tetragonal BeO (beryllium oxide) (space group P4₂/mnm) (under uniaxial strain of +0.5% in the [001] direction) was studied in r2SCAN0, where its calculated bandgap energy equals 10.32 eV. When unstrained BeO (P63mc) is measured, the band gap is 10.6 eV.

Within HSE06+D3, GaS (space group R-3m) is found to have a calculated bandgap energy of 2.58 eV. Experimentally, GaS (3-layer polytype, R-3m) has a band gap of 2.55 eV (film, room-temperature photoluminescence).

Within HSE, tetragonal AuPd (space group I4₁/amd) (at the lattice parameters of AuCu) (remark: without LO-TO splitting) is found to have an ω_max(Γ) of 214 cm⁻¹.

monoclinic C₄TaWZr₂ (space group P2/m) (at the lattice parameters of TaWV₂C₄) was studied in r²SCAN, where its density of states within about 0.2 eV of the Fermi energy equals 0.260 states/eV per atom.

nisbite (nickel diantimonide) was studied in GGA-PBEsol, where its calculated bandgap energy equals 0.00 eV.

Within DFT-LDA, orthorhombic BaSiSr (space group Pnma) is found to have a Hill shear modulus of 17.00 GPa, a modulus of elasticity (Hill average) of 43.33 GPa, a VRH Poisson's ratio of 0.275, a polycrystalline longitudinal sound velocity of 3.612 km/s, a polycrystalline shear wave velocity of 2.014 km/s and an elastic-constant Debye temperature T_D of 207.3 K.

monoclinic KSeO₂F (potassium fluoroselenite) (space group P2₁/m) (under uniaxial strain of +0.8% in the [100] direction) was studied in HSE, where its lattice parameter along the a axis equals 4.572 angstrom, its b-axis length equals 6.095 angstrom, its unit cell dimension c equals 7.374 angstrom, its mass density equals 2.882 g/cm3, its average nearest-neighbour interatomic distance equals 1.926 angstrom and its minimum distance from Se to its nearest neighbors equals 1.633 angstrom.

orthorhombic Br₂Cl₃Cs₂IS (space group Fmm2) was studied in HISS+SOC, where its calculated bandgap energy equals 2.38 eV.

NbNiSi (space group P4/nmm) was studied in rMS-RPBEl, where its atomic volume equals 13.5 Å3/atom.

Within r²SCAN, TiPdAl (space group P63/mmc) is found to have a density of states within about 0.2 eV of the Fermi energy of 0.707 states/eV per atom.

orthorhombic B₂MnTi₂ (space group Cmmm) was studied in SevenNet-0 (machine-learned potential), where its lowest optical phonon frequency at Γ (imaginary shown as negative) equals 183.1 cm⁻¹.

monoclinic Cl₄In₂Mg (space group C2/m) was studied in r2SCAN+rVV10, where its formation energy from the elements equals -1.52 eV/atom.